Simulation summary

With GGA-PBEsol, we obtain for the lithium iridium oxide Li4IrO4 [I4/m, tetragonal] (remark: not the ground state; without LO-TO splitting) a highest optical phonon frequency at Γ of 714 cm^-1.

Calculations on the cadmium rhodium chloride CdRhCl6 [R-3, rhombohedral] with SevenNet-0 (machine-learned potential) (remark: without LO-TO splitting) yield a highest optical phonon frequency at Γ of 310 cm^-1.

With HSE, we obtain for intermetallic Sr2Ni3 [P-3m1, trigonal] (remark: without LO-TO splitting) a highest optical phonon frequency at Γ of 259 cm^-1.

With MACE-MPA-0 (machine-learned potential), we obtain for Cu2CaSiS3Se [Cm, monoclinic] (remark: without LO-TO splitting) a highest optical phonon frequency at Γ of 485 cm^-1.

Calculations on the barium strontium magnesium sulfide Ba2SrMgS4 [P2/m, monoclinic] with PET-MAD-S 1.6+D3(BJ) (machine-learned potential) (remark: without LO-TO splitting) yield a highest optical phonon frequency at Γ of 280 cm^-1.

With WC, we obtain for wurtzite InSb (remark: without LO-TO splitting) a highest optical phonon frequency at Γ of 175 cm^-1. Experiment gives InSb (F-43m) a highest zone-centre phonon of 184.8 cm⁻¹.

Calculations on intermetallic Mn2CuIn3 [P4/mmm, tetragonal] with MACE-MPA-0 (machine-learned potential) (remark: without LO-TO splitting) yield a highest optical phonon frequency at Γ of 158 cm^-1.

With PET-OMAD-S (machine-learned potential), we obtain for the barium sodium hafnium selenide BaNa2HfSe4 [I-42m, tetragonal] (remark: without LO-TO splitting) a highest optical phonon frequency at Γ of 232 cm^-1.

With GGA-PBEsol, we obtain for intermetallic Nb2Co2GaBi [I-42d, tetragonal] (remark: without LO-TO splitting) a highest optical phonon frequency at Γ of 288 cm^-1.

Calculations on the lead mercury telluride Pb3HgTe4 [P4/mmm, tetragonal] with GGA-PBEsol (remark: without LO-TO splitting) yield a highest optical phonon frequency at Γ of 113 cm^-1.

With MACE-MPA-0 (machine-learned potential), we obtain for intermetallic CoAuAgIn [F-43m, cubic] (remark: not the ground state; without LO-TO splitting) a highest optical phonon frequency at Γ of 149 cm^-1.

Calculations on the scandium tin oxide Sc3SnO2 [P6_3/mmc, hexagonal] with SevenNet-l3i5 (machine-learned potential) (remark: without LO-TO splitting) yield a highest optical phonon frequency at Γ of 380 cm^-1.